Simulation summary

orthorhombic Ba2InPb [Amm2] / r2SCAN+rVV10 / density: 6.07 g/cm³ / energy above competing phases: 40 meV/atom / cohesive energy: 3.24 eV/atom / states at Fermi level: 0.48 per eV per atom
monoclinic Ca3NiSn3 [C2/m] / DFT-LDA / energy of formation: -0.67 eV/atom
tetragonal Ca2CuGe4Ru3 [P-4m2] / Meep, on r2SCAN / wire-grid extinction ratio at 193 nm: 22.7 dB / wire-grid transmittance at 193 nm: 28 %
monoclinic Al7N8Sc [Cm] / G0W0 from r2SCAN / hole mass by G0W0, in the heaviest direction: 6.68 mₑ
karrooite (MgTi2O5) [Cmcm] / HSE06 hybrid DFT / energy of formation: -3.15 eV/atom; vs measured: formation enthalpy = -2508 kJ/mol (powder, 298 K, quoted from thermochemical tables)
rhombohedral B2GeNiO6 [R-3] / r2SCAN+U / density: 4.82 g/cm³ / energy above competing phases: -12 meV/atom
monoclinic GeSe3Si [P2_1/c] / HSE06 hybrid DFT / computed band gap: 2.40 eV
tetragonal InZn2Zr [P4/mmm] / r2SCAN meta-GGA / net moment: 0.00 μB/atom
Fe5Ge [P-3m1], (10-12) surface / r2SCAN meta-GGA / surface energy: 2.16 J/m2
perovskite O3ScTb / HSE06 hybrid DFT / density: 6.81 g/cm³ / energy above competing phases: 19 meV/atom
rhombohedral In2S3 [R-3m] / r2SCAN meta-GGA / electron-phonon coupling λ with 0.1 electrons per atom in r2SCAN: 0.31 / logarithmic mean energy of the phonons that couple with 0.1 electrons per atom in r2SCAN: 18.1 meV / superconducting temperature by anisotropic theory with 0.1 electrons per atom in r2SCAN: 0.1 K / superconducting temperature with 0.1 electrons per atom in r2SCAN: 0.1 K
tetragonal BeGe2N4Zn [I-4] / r2SCAN meta-GGA / lattice thermal conductivity in its best direction at 300 K by the Boltzmann equation in r2SCAN: 57.75 W/(m K)
orthorhombic Ga8Ho3Pd3 [Immm] / r2SCAN with the coupling to phonons / Sommerfeld coefficient γ in r2SCAN: 14.94 mJ/(mol K²)
monoclinic As3Ca2Ge2P [C2] / r2SCANh / electronic permittivity: 9.27 / lowest optical vibration at Γ: 51 cm⁻¹ / highest vibration at Γ, with the longitudinal shift: 405 cm⁻¹
tetragonal HgK2O2 [I4/mmm] / HSE06 hybrid DFT / energy of formation: -1.05 eV/atom
tetragonal In3LiSb2Te2 [P-4m2] / Meep, on r2SCAN+rVV10 with the gap of HSE06 / wire-grid extinction ratio at 193 nm: 16.0 dB / wire-grid transmittance at 193 nm: 29 %